Simulation summary

- tetragonal InScN2 [P-4m2, No. 115]: LDA directional harmonic mean hole mass ⟨1/m_h*⟩⁻¹ 1.069 m₀, arithmetic mean of the Voigt and Reuss shear moduli 44.96 GPa, E_Hill 122.7 GPa, C11 246.1 GPa, C12 84.58 GPa
- L10 NiCu [P4/mmm]: PET-OMAD-S (machine-learned potential) V/N 10.8 Å^3/atom
- rhombohedral Sb, +2% biaxial strain parallel to (10-10), zero out-of-plane strain: PBEsol (remark: doubtful) density of states within about 0.2 eV of the Fermi energy 0.071 states/eV per atom, ħω_p (directional average) 2.387 eV
- alpha-MoB2 [P6/mmm]: r²SCAN ΔE_f -0.27 eV atom⁻¹; vs experimental value: formation enthalpy -96.2 kJ/mol (hexagonal, 298 K)
- wurtzite GaN [P63mc, No. 186], -2% axial strain in the [0001] direction: PBEsol C33 383.7 GPa, C44 93.94 GPa, E_strain 5.425 meV/atom, ν_H 0.274, longitudinal acoustic velocity (polycrystalline average) 7.434 km s⁻¹, transverse elastic wave velocity in the polycrystal 4.147 km s⁻¹; vs experimental value: unstrained GaN (P63mc): longitudinal speed of sound 7.8 km/s (from the single-crystal elastic constants), transverse speed of sound 4.444 km/s (single crystal, average of measured single-crystal elastic constants); unstrained GaN (wurtzite, P63mc): C33 387 GPa (300 K), C44 105 GPa, Poisson's ratio 0.23
- hexagonal Be [P63/mmc, No. 194]: PBEsol density of states within about 0.2 eV of the Fermi energy 0.075 states/eV per atom, ħω_p (directional average) 5.810 eV, in-plane Drude plasma frequency 6.201 eV, intraband plasma frequency ω_p (E ∥ c) 4.936 eV, orientationally averaged ρλ figure of merit 18.50 10⁻¹⁶ Ω m², ρλ figure of merit for basal-plane transport 16.64 10⁻¹⁶ Ω m²
- tetragonal ScAg2 [I4/mmm, No. 139]: PBE density of states within about 0.2 eV of the Fermi energy 0.422 states/eV per atom, average v_F 4.974 10⁵ m/s
- stishovite (SiO2) [P42/mnm, No. 136], pressure: 16 GPa: PBEsol θ_D from elastic constants 1206 K; vs experimental value: SiO2 (stishovite, P42/mnm) at ambient pressure: Debye temperature 1217 K (from elastic constants, from room-temperature mean sound velocity)